{"formula": "TiSiC2", "sg": "P6_3mc, hexagonal", "xc": "GGA-PBE", "elastic Debye temperature [K]": 688.3}
{"formula": "VZrHf2Si4", "sg": "Pmmm, orthorhombic", "case": "under 12 GPa", "xc": "r²SCAN", "density of states within about 0.2 eV of the Fermi level [states/eV per atom]": 0.509}
{"formula": "ordered In0.5Al0.5N", "sg": "Pmc2_1, orthorhombic", "xc": "LDA", "volume [Å³ per atom]": 12.5}
{"formula": "Cr4RbF13", "sg": "I-4, tetragonal", "xc": "r²SCAN", "largest spin moment on one atom [μB]": 2.860}
{"formula": "In2B2AsSb3", "sg": "Pmm2, orthorhombic", "xc": "PET-OMat-S (machine-learned potential)", "remark": "doubtful: it relaxed to a cell whose proportions differ from the given one's by over 8%", "elastic Debye temperature [K]": 172.1}
{"formula": "NiGa2O4", "sg": "I4/mmm", "xc": "r²SCAN", "theoretical band gap [eV]": 0.00, "measured": "NiGa2O4 (alloy, Fd-3m): band gap = 3.8 eV (film, spectroscopic ellipsometry)"}
{"formula": "magnesiochromite (Cr2MgO4)", "xc": "GGA-PBEsol", "remark": "not the ground state", "volume [Å³ per atom]": 10.3, "measured": "volume = 10.33 Å³/atom (diffraction)"}
{"formula": "Ga4Zn", "sg": "Ccce, orthorhombic", "xc": "GGA-PBE", "volume [Å³ per atom]": 18.9}
{"formula": "Ru3Mo", "sg": "P6_3/mmc, hexagonal", "case": "+3% (0001) biaxial strain, out-of-plane dimension fixed", "xc": "r²SCAN", "remark": "doubtful", "energy relative to the unstrained cell [meV/atom]": 53.57}
{"formula": "ordered PdAl0.75Ga0.25", "sg": "R3, rhombohedral", "xc": "GGA-PBE", "density of states within about 0.2 eV of the Fermi level [states/eV per atom]": 0.253}
{"formula": "PtTe2", "sg": "P-3m1, trigonal", "case": "(10-10) in-plane biaxial strain of -1.5%", "xc": "GGA-PBEsol", "lowest optical phonon at the zone centre (negative if imaginary) [cm⁻¹]": 105.3}
{"formula": "ScB5P6", "sg": "P-62m, hexagonal", "xc": "LDA", "volume [Å³ per atom]": 14.8}